Simulation summary

Task: estimate the GGA-PBE result for the (11-20) face of rhombohedral ordered HgSe0.5Te0.5 in R3m (thickness t = 4.6 Å).
Answer: ionization potential 5.24 eV

Q: What does rev-vdW-DF2 give for a 2D sheet of monoclinic ordered W0.5Mo0.5SSe in Pm (2-layer) (remark: doubtful)?
A: The ionization potential is 6.03 eV.

Q: What does MS2 give for the (1 0 0) face of monoclinic ordered Zr0.5Ti0.5O2 in C2/m (thickness t = 12.1 Å)?
A: The ionization potential is 7.49 eV.

Task: estimate the LDA result for a sheet of alpha-SnSe in Pnma (3 layers).
Answer: ionization potential 4.65 eV
Experiment gives SnSe (orthorhombic (GeS-type, Pnma)) an ionisation energy of 4.92 eV ((100) face, XPS secondary cut-off).

Task: estimate the LDA result for the (10-11) face of rhombohedral GaAlO3 in R-3 (thickness t = 4.1 Å).
Answer: ionization potential 6.51 eV

Task: estimate the GGA-PBEsol result for the (110) surface of zinc-blende GaN in F-43m (14.6 Å film).
Answer: ionization potential 5.82 eV
In experiments on GaN (P63mc), the ionisation energy is 7.5 eV (p-type; sum of electron affinity and band gap).

Task: estimate the GGA-PBE result for the (0 1 0) face of monoclinic ordered Ga0.75Al0.25As in Cm (thickness t = 10.2 Å).
Answer: ionization potential 5.04 eV

Task: estimate the PBE+D3(BJ) result for the (1 1 0) face of zinc-blende cadmium oxide (thickness t = 10.9 Å).
Answer: ionization potential 5.67 eV

Q: What does HSE06@PBE give for the (1 0 0) face of tetragonal lithium calcium silicate (Li2CaSiO4) in I-42m (thickness t = 10.1 Å) (remark: doubtful: the cell may not be fully relaxed)?
A: The ionization potential is 8.15 eV.

Task: estimate the HSE result for V_S⁰ (site 5 of 5) in a sheet of W3S5Se (simulation box of 27 atoms) (remark: doubtful).
Answer: ionization potential 5.74 eV

Q: What does LDA give for the (11-20) face of CuPt-ordered In0.5Al0.5P in R3m (thickness t = 6.0 Å)?
A: The ionization potential is 5.54 eV.

Task: estimate the rev-vdW-DF2 result for a sheet of BP in P63/mmc (3 layers).
Answer: ionization potential 5.32 eV